- ordered Hf<sub>0.5</sub>Zr<sub>0.5</sub>NbO<sub>4</sub> (P-4m2, tetragonal), +1.5% equibiaxial strain in (001): SevenNet-0 (machine-learned potential) energy relative to the unstrained cell 6.545 meV/atom, mean in-plane stress, positive in tension 6.107 GPa
- In2SeS (R3m): DFT (LDA) bulk modulus 38 GPa
- ScHfCo2 (P4/mmm), P4/mmm order with 33% unlike pairs: DFT-PBE volume 15.7 Å³ per atom
- InGa2N3 (Imm2): MACE-MPA-0+D3(BJ) (machine-learned potential) energy of formation -0.41 eV per atom
- KYSn2O6 (P4/mmm): MACE-MPA-0 (machine-learned potential) (remark: without LO-TO splitting) top optical phonon 740 cm⁻¹
- Ti<sub>2</sub>MnIr (P4/mmm, tetragonal): DFT-PBE shear modulus (Hill average) 100.5 GPa, Young's modulus (Hill average) 260.2 GPa, elastic constant C11 388.7 GPa, elastic constant C12 116.0 GPa, elastic constant C13 125.0 GPa, elastic constant C33 392.6 GPa
- In<sub>6</sub>TeS<sub>5</sub>, sheet, uniaxially strained by +1.5% along a shortest lattice vector, transverse dimensions unchanged: SevenNet-0 (machine-learned potential) energy relative to the unstrained cell 0.923 meV/atom, uniaxial stress, positive in tension 0.565 N/m
- GaAlNSb (P3m1, trigonal), keeping the InAlNSb lattice: r²SCAN+SOC density of states within about 0.2 eV of the Fermi level 0.275 states/eV per atom
- Ag<sub>3</sub>Pt (Pm-3m, cubic), +0.75% equibiaxial strain in (001): DFT-r2SCAN volume 16.7 Å³ per atom
- ordered Sn<sub>0.125</sub>Ge<sub>0.875</sub>Se (Cm, monoclinic): DFT (LDA) mean electron mass 0.20 electron masses
- ordered AlP<sub>0.75</sub>Sb<sub>0.25</sub> (Cm, monoclinic), [010], [001] shear strain component = +2.4%: DFT-PBEsol (remark: doubtful) hole mass (harmonic mean over directions) 0.281 m_e
- cubic PbTiO3 (Pm-3m): DFT-PBEsol volume 12.1 Å³ per atom [measured: PbTiO3 (P4mm): volume = 12.67 Å³/atom (158 K, diffraction)]